- Ca1 Ga2 Mg1 Pd2 in P3̄m1: WC (remark: doubtful: it includes the strain energy of another functional's geometry) E_form -0.69 eV per atom
- Al2 Mo3 Si4 in C2: TM density of electronic states g(E) within roughly 0.2 eV on either side of the Fermi level 0.491 states/eV per atom
- Al1 Ga1 N1 P1 in R3m, -1% biaxial strain in the (0001) plane: r²SCAN ΔE vs. the undeformed cell 2.414 meV/atom, mean biaxial stress (tension positive) -2.433 GPa
- B20 MnGe, at 5 GPa: GGA-PBEsol net spin moment 0.51 Bohr magnetons per atom [measured: MnGe (cubic B20 (FeSi type), P213) at ambient pressure: saturation moment per atom 1 μB (ceramic, high-field magnetisation)]
- Ga2 Rh1 Sc3 in P4/mmm: optB88-vdW (remark: doubtful: it includes the strain energy of another functional's geometry) E_form -0.77 eV per atom
- In5 P4 Sb1 in Cm: HSEsol electron band mass 0.07 mₑ
- In1 Sc2 Zr1 in P4/mmm, +2% biaxial strain in the (001) plane: HSE calculated band gap Eg 0.00 eV
- Nb3 Ni2 Ta1 in Amm2, -2.4% biaxial strain in the (100) plane, other dimensions held: r2SCAN+SOC density of electronic states g(E) within roughly 0.2 eV on either side of the Fermi level 0.754 states/eV per atom, ΔE vs. the undeformed cell 24.64 meV/atom, mean biaxial stress (tension positive) -11.23 GPa
- CdZn3SeTe3 in Amm2: r2SCAN+SOC E_form -0.61 eV per atom
- Ag1 Sc1 Se3 Sr1 in Cmcm: r2SCAN+D3(BJ) (remark: doubtful: it includes the strain energy of another functional's geometry) E_form -1.63 eV per atom
- Bi1 Cd2 O6 Sb1 in R3̄: GGA-PBEsol calculated minimum direct band gap 1.904 eV
- Au1 S2 Sc1 in R3m: r²SCAN direction-averaged hole mass mh (harmonic mean) 0.439 mₑ
- CaAl2O4 in P6322: r²SCAN (remark: without LO-TO splitting) highest-frequency Γ mode without LO–TO splitting 1085 cm^-1
- Rb2NaAgTiSe4 in C222: DD-r2SCANH calculated minimum direct band gap 3.190 eV
- C1 Mo1 Si1 W1 in Pmm2: GGA-PBEsol density of electronic states g(E) within roughly 0.2 eV on either side of the Fermi level 0.465 states/eV per atom, average vF 3.955 10⁵ m/s, G_Hill 111.8 GPa, polycrystalline Young's modulus (Hill) 294.1 GPa, intraband plasma frequency ωp (isotropic average) 4.336 eV, orientationally averaged ρλ figure of merit 12.67 10⁻¹⁶ Ω m²
- CdCu2Zn4 in I4/mmm: r²SCAN V/N 14.5 Å^3/atom
- MgTiO3 in Pm-3m: AFQMC V/N 11.0 Å^3/atom [measured: MgTiO3 (R-3): volume 10.26 Å³/atom (diffraction)]
- P2 Zn1 in P6₃/mmc, on the lattice of HgP2: MACE-MPA-0 (machine-learned potential) (remark: doubtful: it relaxed to a cell whose proportions differ from the given one's by over 8%; without LO-TO splitting) highest-frequency Γ mode without LO–TO splitting 406 cm^-1
- Fe1 Mn2 Ti3 in P4/mmm: r²SCAN (remark: doubtful) bulk modulus 67 GPa
- Ag2 In1 Sb2 Sn1 in R3m, -0.75% uniaxial strain along [0001]: HSEsol density of electronic states g(E) within roughly 0.2 eV on either side of the Fermi level 0.289 states/eV per atom, ΔE vs. the undeformed cell 0.154 meV/atom, uniaxial tensile stress (negative in compression) -0.266 GPa
- Sb3 Sc4 Se1 in Cmmm: HISS V/N 24.0 Å^3/atom
- Ge1 Mg1 N2 in R3m, +0.5% uniaxial strain along [0001]: r²SCAN V/N 12.0 Å^3/atom
- InAl3N3Sb in P3m1: PBEsol+D3(BJ) density of electronic states g(E) within roughly 0.2 eV on either side of the Fermi level 0.159 states/eV per atom
- CdNbNi2 in P4/mmm, on the lattice of CdNbPt2: HSE lowest ω_opt(Γ) (< 0 if imaginary) 63.98 cm^-1
- Ir1 Nb2 Zn1 in P4/mmm: r²SCAN (remark: doubtful) basal-plane resistivity due to electron-phonon scattering at 300 K 30.31 μΩ·cm, ρph(300 K) along c 47.86 μΩ·cm, total EPC strength λ 1.094, electron mean free path λ (300 K) 3.133 nm
- Ba2 Cu1 in I4/mmm: GGA-PBEsol lowest ω_opt(Γ) (< 0 if imaginary) 53.77 cm^-1
- chalcopyrite AgGaSe₂ in I4̄2d: r²SCAN (remark: doubtful) mean high-frequency relative permittivity 7.772, directionally averaged long-wavelength refractive index 2.788 [measured: electronic permittivity 6.8 (298 K), refractive index 2.57 (chalcopyrite)]
- Lu4 N2 S1 Se1 Te1 in Cm: r²SCAN crystallographic density Dx 8.188 g/cm3, avg. NN distance rNN 2.350 Å, lattice parameter a 13.13 Å, lattice parameter b 3.854 Å, lattice parameter c 10.07 Å, ∠(a, c) of the conventional cell 129.7 °
- BaSrMgMoO6 in F-43m, at 10 GPa: GGA-PBEsol lowest ω_opt(Γ) (< 0 if imaginary) -69.79 cm^-1, mean high-frequency relative permittivity 5.012, directionally averaged long-wavelength refractive index 2.239, double refraction (ne − no) 0.000
- La1 Mo2 N6 Y1 in Amm2: mTASK calculated minimum direct band gap 1.645 eV
- Au1 Cs1 Mg1 Te2 in Cmme, +3% biaxial strain in the (010) plane, other dimensions held: RS-DDH calculated minimum direct band gap 3.822 eV
- Cu2 O6 Si1 Sn1 in Pmm2: HISS (remark: not the ground state) net spin moment 0.20 Bohr magnetons per atom